Crystal; Symmetry; System; Method; Remark; Result; experimental value
InLiO; P4/mmm; Mg substituting for Li, under -1.5% of biaxial strain in the (001) plane (on the ordered crystal's own axes), 25% Mg; optB88-vdW; -; electronic DOS in a window of about ±0.4 eV centered on the Fermi energy 0.154 states/eV per atom; -
trigonal Zr2HfN3(10-10) surface; P-3m1; 11.2 Å film; PBE; -; "average distance from each atom to its closest neighbor 2.182 Å; film thickness (nucleus to nucleus) 9.880 Å; closest atom–atom distance 2.032 Å"; -
tetragonal Co2LaB2(100) surface; I4/mmm; 5.3 Å film; PBEsol; -; E_vac − E_F 3.80 eV; -
2H beta-GaSe; -; two-dimensional (2D) nanosheet, 4 layers; LAK; -; VBM depth below vacuum 5.52 eV; GaSe (P-6m2): ionisation energy 5.4 eV (ultraviolet photoemission in ultrahigh vacuum)
BeZn2S3; P3m1; (11-20) surface, 7.3 Å film; MACE-MPA-0 (machine-learned potential); -; E_surf 0.40 J/m^2; -
AgGaO2; P3m1; -; LDA; doubtful; electronic DOS in a window of about ±0.2 eV centered on the Fermi energy 0.162 states/eV per atom; -
InGa2As2Sb; P3m1; -; PET-MAD-S 1.6+D3(BJ) (machine-learned potential); without LO-TO splitting; maximum zone-center phonon frequency (no LO-TO splitting) 255 cm⁻¹; -
triclinic SbI3Cl7F; P1; -; SevenNet-0+D3(BJ) (machine-learned potential); -; formation enthalpy -0.83 eV per atom; -
monoclinic MoTi3Si2C6(100) surface; C2; 9.7 Å film; r2SCAN; -; electronic DOS in a window of about ±0.2 eV centered on the Fermi energy 0.228 states/eV per atom; -
tetragonal BiLaNaI; P4/mmm; neutral bismuth vacancy, 32-atom cell, from the pure elements; PBEsol+D3; doubtful: it includes the strain energy of another functional's geometry; defect formation energy 3.56 eV; -
TiSiC2; P3m1; neutral C-on-Si antisite (site 1 of 2), 32-atom cell; HSE06; -; "computed widest gap in the density of states around E_F 1.706 eV; computed electronic gap between occupied and empty levels 1.706 eV"; -
monoclinic MoW2S6; Cm; -; PBEsol; -; computed energy gap 0.83 eV; -
Li3As; P6/mmm; (11-20) surface, 11.3 Å film; PBEsol; -; E_vac − E_CBM 3.19 eV; -
orthorhombic PtCs2H3F3(110) surface; Fmm2; 12.4 Å film; PBEsol; -; E_surf 0.15 J/m^2; -
cubic PdSe2(001) surface; Pa-3; 12.4 Å film; PBE; -; "average distance from each atom to its closest neighbor 2.478 Å; film thickness (nucleus to nucleus) 11.05 Å; closest atom–atom distance 2.409 Å"; -
monoclinic ordered Hf0.5Zr0.5O2(001) surface; P2_1/c; 10.7 Å film; LDA; -; E_surf 1.67 J/m^2; -